Calculated properties

compound	space group	system	expt.	functional	remark	calculated E_gap [eV]
MgZnO2	R3m	at 8 GPa	Mg0.5Zn0.5O (alloy): band gap 4.5 eV (film)	LDA	-	1.79
InGa3Se3S	P3m1	at 3 GPa	-	HSE06@PBE	-	1.40
B2 ScPt	-	-	band gap 0 eV (CsCl type, a metal, no gap)	GGA-PBEsol	-	0.00
NaGaS2	P-6m2	-	-	HSE03	-	0.00
In2Te5	I4/m	-	-	PBE0	-	2.08
wurtzite CdTe	P63mc	started as wurtzite	CdTe (P63mc): band gap 1.47 eV (film, UV-Vis absorption)	GGA-PBE	-	0.65
InAlPSb	Pmm2	-	-	GW (G₀W₀@PBEsol)	-	0.59
InGaAl2N4	P-6m2	at 8 GPa	-	r²SCAN	-	1.99
TiMoN2	P63/mmc	-1% biaxial strain in the (0001) plane	-	revPBE	-	0.00
Hg2Zn6S7Se	P3m1	ε_biax = +2% in the (11-20) plane, all other strains zero	-	HSE06@PBE	-	1.50
Ba2HfTiO6	Fm-3m	-	BaHf0.5Ti0.5O3 (alloy, amorphous): optical gap 4.6 eV (film, direct allowed transition fit, spectroscopic ellipsometry)	HSE	-	3.84
SnTi2O6	C222	-	-	GGA-PBE	-	3.42
Sn3Ge3N8	C2	uniaxial [100] strain of -0.5%	-	PBE+D3(BJ)	-	0.56
PbGeZrTiO6	Pmm2	in the SnPbZrTiO6 lattice	-	HSE03	doubtful: the step to a band edge, which was taken from another method's bands, may not hold here	2.73
InGaAlN3	P3m1	-	-	r²SCAN	-	1.11
Ga2AsCl	Pmn21	+2.25% shear strain between [001] and [010]	-	LDA	-	0.00